Ho2TlGe2 (P4/mbm) / a learned potential, at 300 K with vibrations, on a structure that the potential relaxed and DFT didn't / finite-temperature volume V at 300 K (MLIP, vibrations included): 22.87 A^3/atom
Ca2Tl2N (P-3m1) / r²SCAN+rVV10 / spin polarization P of the electric current (P < 0 for minority spin): 0.0 % / root mean square Fermi velocity: 5.28 10⁵ m/s / resistivity scaling figure of merit ρ0 × λ: 27.4 10⁻¹⁶ Ω m² / ρλ figure of merit along the optimum axis: 18.7 10⁻¹⁶ Ω m² / largest plasma energy ħω_p along any direction: 4.01 eV
tetragonal CaHfRh₄Si₄ (P4/mmm, No. 123) / r²SCAN / formation energy: -1.0 eV per atom
triclinic NaNbBr₃Cl₅ (P1, No. 1) / r²SCAN+rVV10 (remark: without LO-TO splitting) / highest-frequency Γ mode without LO–TO splitting: 354 cm-1
orthorhombic Ba₅As₄ (Cmce, No. 64) / r²SCAN+rVV10 / magnetization M: 0.0 μB/atom
KNbOCl4 (C2) / r²SCAN+rVV10 / highest Γ-point phonon frequency without LO–TO splitting: 733 cm-1 / Raman shift of the strongest line from 120 to 400 cm⁻¹: 344 cm-1 / Raman scattering efficiency of the strongest peak in the 120–400 cm⁻¹ range: 305.9 10⁻⁹ per cm and steradian / combined scattering efficiency of all Raman peaks from 120 to 400 cm⁻¹ (longitudinal optical phonons omitted): 1030.3 10⁻⁹ per cm and steradian / area of the most intense Raman band in the 120–400 cm⁻¹ range as a percentage of the full-spectrum area: 16 %
tetragonal SrPt₃P (I4mm, No. 107) / GGA-PBEsol / mass per unit volume: 13.10 g/cm³ / density of states at the Fermi level: 0.74 per eV per atom
orthorhombic NaCaC₂ (Imm2, No. 44) / r²SCAN / magnetization M: 0.0 μB/atom
TaNbO2Cl4 (Cm) / r²SCAN+rVV10 (remark: without LO-TO splitting) / highest-frequency Γ mode without LO–TO splitting: 450 cm-1
tetragonal Na₅AgTe₃ (I4̄m2, No. 119) / GGA-PBEsol / mass per unit volume: 3.77 g/cm³
SrOs2Ge2 (I4/mmm), element: Ge / PBEsol, harmonic / lowest Γ-point optical phonon frequency (PBEsol, negative if imaginary): 71 cm-1 / highest Γ-point phonon frequency without LO-TO splitting (PBEsol): 261 cm-1 / min ωph(q) over cell-doubling q (PBEsol, < 0 if imaginary): 52 cm-1 / PBEsol frequency of the most unstable phonon mode (negative, or 0 if no mode is unstable): 0 cm-1 / ω_max (PBEsol phonons): 262 cm-1 / centroid of the PBEsol phonon density of states: 159 cm-1
rhombohedral Na₃AuS₂ (R3̄c, No. 167) / r²SCAN+rVV10 / calculated electronic band gap: 2.9 eV
BaZnIn3 (I4mm) / anisotropic Eliashberg theory in PBEsol / anisotropic Eliashberg Tc: 0.2 K
orthorhombic SnOF₂ (Imma, No. 74) / rev-vdW-DF2 / formation energy: -2.1 eV per atom
rhombohedral CaTaN₂ (R3̄m, No. 166) / r²SCAN+rVV10, for the best-conducting or the mean polarisation / interband onset energy (interband ε₂ = 1, best-conducting or average polarisation): 0.61 eV / lowest plasmon energy (best-conducting or mean polarization): 1.96 eV
Zn3B7O13Cl (R3c) / HSE / calculated minimum direct band gap: 6.83 eV
tetragonal ThFe₂Si₂ (I4/mmm, No. 139) / r²SCAN / planar-surface αs: 47 % / T_vis (daylight, 200 nm thick film): 0.0 % / reflectivity at 633 nm: 50 % / Q_LSP (−ε′/ε″) at 633 nm: 0.00 / reflectance difference between polarizations at 633 nm: 11 points
PdRhO₂ delafossite / r²SCAN / ħω_p (r²SCAN): 3.38 eV / r2SCAN resistivity of a square wire of width 8 nm at 300 K: 15.6 μΩ·cm / phonon-limited resistivity at 77 K from the Ziman formula (r2SCAN): 2.56 μΩ·cm / temperature coefficient of the phonon-limited resistivity at 300 K in r2SCAN: 0.36 % per K / electron transport lifetime τtr at 300 K (Drude model, r2SCAN): 31.6 fs / resistivity anisotropy ρ_max/ρ_min (r2SCAN): 259.58
tetragonal LiMg₂Pd₅B₂ (P4/mbm, No. 127) / r²SCAN / magnetization M: 0.0 μB/atom
ScO(OH) (Pmn21) / r²SCAN+rVV10 / formation energy: -2.9 eV per atom; vs experimental value: ScO(OH) (orthorhombic): formation enthalpy = -1093.3 kJ/mol (298 K)
tetragonal Ca₂RhH₆ (P4mm, No. 99) / r²SCAN / magnetization M: 0.0 μB/atom
NbIrSb (F-43m) / r²SCAN / mass per unit volume: 11.19 g/cm³ / energy relative to competing phases: 167 meV atom⁻¹ / cohesion energy: 5.80 eV per atom / density of states at the Fermi level: 0.61 per eV per atom
BaRhSi (Pnma) / r²SCAN / planar-surface αs: 59 % / Q_LSP (−ε′/ε″) at 633 nm: 0.00 / reflectivity at 633 nm: 39 % / T_vis (daylight, 10 nm thick film): 46 % / reflectance difference between polarizations at 633 nm: 21 points / avg. imaginary dielectric constant from band-to-band transitions (800–2500 nm): 16.8
trigonal CaBAsO₅ (P3₁, No. 144) / r²SCAN / calculated electronic band gap: 4.4 eV
orthorhombic zirconium diiodide (Pnma, No. 62) / vdW-DF3-opt2 / V/N: 32 A^3/atom; vs experimental value: ZrI2 (P21/m): volume = 31.61 Å³/atom (diffraction)
KGe (Cmcm) / r²SCAN / mass per unit volume: 2.81 g/cm³ / cohesion energy: 2.55 eV per atom / density of states at the Fermi level: 0.398 per eV per atom; vs experimental value: KGe (cubic, P-43n): density = 2.78 g/cm³
hexagonal Zr₂PN (P6₃/mmc, No. 194) / PET-MAD, quasi-harmonic to first order (on a structure that the potential relaxed and DFT didn't) / direction-averaged linear CTE at 300 K (MLIP): 8.7 ×10⁻⁶ K⁻¹ / average coefficient of linear thermal expansion between 300 and 1000 K from a machine-learned interatomic potential: 9.7 ×10⁻⁶ K⁻¹ / mean Grüneisen constant at 300 K using a machine-learned force field: 1.73 / linear thermal expansion coefficient along the a axis at 300 K from a machine-learning potential: 9.4 ×10⁻⁶ K⁻¹ / b-axis CTE at 300 K (ML potential): 9.4 ×10⁻⁶ K⁻¹ / thermal expansion coefficient along the c axis at 300 K from a machine-learned potential: 7.3 ×10⁻⁶ K⁻¹
orthorhombic Ca₂HfO₄ (Pbam, No. 55) / r²SCAN / heavier-carrier mean m*: 2.74 m_0 / average effective mass m* of the heavier charge carrier relative to that of the lighter one: 3.81
HfMoRe (Imma) / PBEsol with the coupling to phonons / Sommerfeld constant γ: 8.84 mJ/(mol K²)
hexagonal Ba₂B₃S₆F (P6̄, No. 174) / HSE / calculated minimum direct band gap: 3.97 eV / mass per unit volume: 2.58 g/cm³
tetragonal LiSr₂CuH₆ (P4/mmm, No. 123) / r²SCAN / mass per unit volume: 3.89 g/cm³ / energy relative to competing phases: 23 meV atom⁻¹ / cohesion energy: 2.80 eV per atom
SmMnSbO (P4/nmm) / HSE (remark: 4f levels left out) / calculated electronic band gap: 1.0 eV